First-principles data

crystal & symmetry & system & functional & remark & result & expt. \\
\hline
Ca2Ni3O6 & C2/m & - & r2SCAN meta-GGA & the magnetic order is undecided & largest atomic moment 1.61 μB; magnetisation 0.00 T; lead of parallel spins over the best other order -1 meV per magnetic atom & - \\
RhZn13 & C2/m & - & r2SCAN meta-GGA & - & formation energy -0.1 eV per atom & - \\
BiI3-type arsenic(III) iodide & - & - & r²SCAN+D4 & - & volume 40 Å³ per atom & volume = 40.19 Å³/atom (diffraction) \\
SrOs2Si2 & I4/mmm & NM calculation & r2SCAN meta-GGA & - & formation energy -0.5 eV per atom & - \\
Cs2HgMnCl6 & Fm-3m & - & r²SCAN+rVV10 & - & volume 28 Å³ per atom & - \\
Ba3CrS5 & P63/mcm & - & GGA-PBE & - & formation energy -1.6 eV per atom & - \\
LiZn2AlS4 & Pmn21 & - & G0W0 from r²SCAN & - & calculated excess of the least direct gap over the band gap by G0W0, before the exciton 0.00 eV & - \\
Mn(OH)Cl & Pmn21 & - & r²SCAN+U+rVV10 & - & largest altermagnetic splitting 0.30 eV; mean altermagnetic splitting 0.061 eV; lead of the best altermagnetic order over the best other 12.5 meV per magnetic atom & - \\
Zr4Co2In5 & P2/m & - & r2SCAN meta-GGA & - & largest atomic moment 1.07 μB; magnetisation 0.00 T; size of the spin polarisation at Fermi level 0.0 %; lead of parallel spins over the best other order -35 meV per magnetic atom & - \\
RbLaHf2O6 & R3 & NM calculation & r²SCAN+rVV10 & - & calculated band gap 4.4 eV & - \\
VReCl6 & P-1 & - & r²SCAN+U+rVV10 & - & volume 22 Å³ per atom & - \\
BVO & Ama2 & - & GGA-PBE & - & volume 16 Å³ per atom & BiVO4 (Pbcn): volume = 13.51 Å³/atom (diffraction) \\
Li5V2Mo3O10 & P1 & - & r²SCAN+U+rVV10 & - & volume 10 Å³ per atom & - \\
lithium borocarbide & P-6m2 & - & r2SCAN meta-GGA & - & volume 8 Å³ per atom & - \\
V3MoO8 & Cmmm & - & HSE06 hybrid DFT & - & calculated least direct gap 0.57 eV & - \\
KMnBr3 & Pnma & - & r2SCAN meta-GGA & - & formation energy -1.5 eV per atom & - \\
Ca2MnSb2 & P42/mcm & - & r2SCAN meta-GGA & - & calculated band gap 0.7 eV & - \\
BaSr2SnSe4 & Cm & - & r2SCAN meta-GGA & - & net magnetic moment 0.0 μB per atom & - \\
CsSr2Br4Cl & I4/mcm & - & r²SCAN+rVV10 & - & density 4.21 g/cm³; energy above competing phases 25 meV/atom; cohesive energy 3.92 eV/atom & - \\
nickel trichloride & R-3 & - & r²SCAN+rVV10 & - & density 3.62 g/cm³; cohesive energy 2.95 eV/atom & - \\
LiH5TeO6 & P1 & NM calculation & r²SCAN+rVV10 & - & volume 9 Å³ per atom & - \\
Fe2GaGe & I4/mmm & - & r2SCAN meta-GGA & - & net magnetic moment 1.3 μB per atom & - \\
stannite copper manganese tin sulfide & - & - & GGA-PBE & - & net magnetic moment 0.0 μB per atom & saturation moment per atom = 0.5875 μB (in a saturating field, 1.4 K, vibrating-sample magnetometry) \\
Ni(OH)3·H2O & C2 & - & r²SCAN+U+rVV10 & - & density 3.11 g/cm³; energy above competing phases 60 meV/atom & - \\
Lu2Ni15Zn2 & R-3m & - & r2SCAN meta-GGA & - & formation energy -0.2 eV per atom & - \\
ScTi4C4N & I4/m & - & r2SCAN meta-GGA & - & net magnetic moment 0.0 μB per atom & - \\
UAu2Be2 & Fmmm & - & GGA-PBE & - & volume 17 Å³ per atom & - \\
Co2CrAsO6 & R3 & - & r²SCAN+U & - & formation energy -1.6 eV per atom & - \\
LiTaS2 & P21/m & - & r2SCAN meta-GGA & - & volume 16 Å³ per atom & - \\
SrCaPb & Pnma & - & GGA-PBE & - & formation energy -0.6 eV per atom & - \\
LiCu3HfS4 & P-43m & - & GGA-PBE & - & net magnetic moment 0.0 μB per atom & - \\
ferrous oxide & Immm & - & r²SCAN+U & the magnetic order is undecided & net magnetic moment 0.0 μB per atom & - \\